B3NP2 in Imm2, No. 44, +3.6% [001] uniaxial strain, lateral dimensions fixed by GW (G₀W₀@HSE06) → computed energy band gap 1.94 eV
S4Te2Zr3 in P-3m1, No. 164, (0001) biaxial strain, ε = +1% by LDA → mean atomic volume 23.7 A^3/atom
Be2HgS2Se in R3m, No. 160 by HSE → mean atomic volume 18.5 A^3/atom
Cl2F2KRb in Cmcm, No. 63 by r2SCAN+rVV10 → excess enthalpy over a mechanical mixture of I4/mmm RbClF and I4/mmm KClF 6.854 meV atom⁻¹
AsC2SbTi4 in P-6m2, No. 187 by GGA-PBEsol → elastic tensor component C33 294.2 GPa, elastic tensor component C44 126.9 GPa, Poisson's ratio νH in the Hill approximation 0.262, longitudinal sound velocity vl (polycrystalline) 6.821 km/s, transverse acoustic velocity vT in polycrystalline form 3.875 km/s, Debye temperature from elastic wave velocities 535.8 K
W-Ta-Cu compound WTaCu2 in P-6m2, No. 187 by r2SCAN+SOC → E_f 0.40 eV per atom
AcBLi2S4 in I-42m, No. 121 by GGA-PBEsol → elastic tensor component C33 95.01 GPa, elastic tensor component C44 33.19 GPa, Poisson's ratio νH in the Hill approximation 0.279, longitudinal sound velocity vl (polycrystalline) 5.158 km/s, transverse acoustic velocity vT in polycrystalline form 2.855 km/s, Debye temperature from elastic wave velocities 358.9 K
TiMoSi3C5 in P3m1 by SevenNet-0 (machine-learned potential) → min. optical phonon freq. at Γ (imag. as negative) 63.98 cm^-1
calcium magnesium antimonide (CaMg2Sb2) in P-3m1, No. 164 by PET-OMAD-S (machine-learned potential) → K0 40 GPa
nickel silver oxide (NiAgO2) in P2/m, No. 10 by HSE (remark: doubtful) → computed energy band gap 1.14 eV
Zr-Co-Ni compound ZrCoNi4 in F-43m, No. 216, at 2.5 gigapascals by HSE → computed energy band gap 0.00 eV
platinum telluride (PtTe5) in P2/m, No. 10 by rMS-RPBEl → mean atomic volume 29.5 A^3/atom
Nb-Ta-Al compound NbTaAl10 in P312, No. 149 by r²SCAN → calculated density 4.706 g/cm³, ⟨dNN⟩ 2.782 Å, unit-cell edge length a 4.977 Å, c-axis lattice parameter 8.944 Å, average nearest-neighbor distance at the 12-coordinate Ta site 2.826 Å
ClCu2I3Zn in Cm, No. 8 by HSE → mean atomic volume 30.0 A^3/atom
AsBiGaIn in P-4m2, No. 115 by PET-OMat-S (machine-learned potential) → min. optical phonon freq. at Γ (imag. as negative) 29.96 cm^-1
SnMoTe4 in P-6m2 by HSE → computed energy band gap 0.00 eV
magnesium zinc telluride (MgZn5Te6) in P3m1, No. 156 by GGA-PBEsol → elastic tensor component C13 27.70 GPa, elastic tensor component C33 89.27 GPa, elastic tensor component C44 16.59 GPa, Poisson's ratio νH in the Hill approximation 0.309, longitudinal sound velocity vl (polycrystalline) 3.731 km/s, transverse acoustic velocity vT in polycrystalline form 1.961 km/s
lithium strontium lead arsenide (Li2SrPbAs2) in P-3m1, No. 164 by GGA-PBEsol → transverse acoustic velocity vT in polycrystalline form 2.327 km/s, Debye temperature from elastic wave velocities 273.1 K
delta-Sb2Te, +3% equibiaxial strain in (0001), other strain components zero by r2SCAN+D3(BJ) (remark: without LO-TO splitting) → top zone-centre optical mode 166 cm^-1 [lab value: Sb2Te (P-3m1): highest zone-centre phonon = 162 cm⁻¹ (film, Raman at room temperature)]
PSbSiZn in Cc, No. 9, +1.5% equibiaxial strain in (001), other strain components zero by r²SCAN (remark: without LO-TO splitting) → top zone-centre optical mode 439 cm^-1
tungsten molybdenum oxide (WMoO4) in Imm2, No. 44 by PBEsol+U → density of states within about 0.2 eV of the Fermi energy 0.433 states/eV per atom
BCu2GaSe2Te2 in C2, No. 5 by PET-MAD-S 1.6 (machine-learned potential) → Hill shear modulus 32.65 GPa, VRH-averaged elastic modulus E 83.75 GPa, ω_max(Γ) of the simulation cell 500.9 cm^-1, excess enthalpy over a mechanical mixture of I-4 Cu2GaBSe4 and I-4 Cu2GaBTe4 24.64 meV atom⁻¹, Poisson's ratio νH in the Hill approximation 0.282, longitudinal sound velocity vl (polycrystalline) 4.277 km/s
lead metastannate (PbSnO3) in C2/m, No. 12 by MVS → computed min. direct gap 2.336 eV [lab value: PbSnO3 (Fd-3m): band gap = 2.8 eV (powder, UV-vis diffuse reflectance)]
scandium carbide (Sc3C2) in P-3m1, No. 164 by GGA-PBEsol → density of states within about 0.2 eV of the Fermi energy 0.488 states/eV per atom
Hf2TiRuN4 in P2/m by optB86b-vdW (remark: doubtful: it includes the strain energy of another functional's geometry) → E_f -1.35 eV per atom
B2 ruthenium aluminide by WC → mean atomic volume 13.3 A^3/atom [lab value: volume = 13.39 Å³/atom (diffraction)]
SnSi3Ge6 in Cm by WC → computed energy band gap 0.17 eV
cadmium zinc telluride (Cd3ZnTe4) in Amm2, No. 38 by HSE → mean atomic volume 33.7 A^3/atom
KAgRbIrH6 in F-43m by PET-OMat-S+D3(BJ) (machine-learned potential) → mean atomic volume 13.4 A^3/atom
Ti-Fe-Ni-Al compound TiFeNiAl in F-43m, No. 216 by PBEsol+SOC → density of states within about 0.2 eV of the Fermi energy 0.788 states/eV per atom, maximum site-projected spin moment 0.347 Bohr magnetons, maximum on-site orbital magnetic moment (absolute value) 0.007 Bohr magnetons
platinum ditelluride (PtTe2) in P-3m1, No. 164 by r2SCAN+SOC → mean atomic volume 26.3 A^3/atom [lab value: volume = 24.43 Å³/atom (diffraction)]
Mg-Zn-Cd compound Mg6Zn3Cd in Cm, No. 8 by PET-MAD-S 1.6 (machine-learned potential) → ω_max(Γ) of the simulation cell 301.2 cm^-1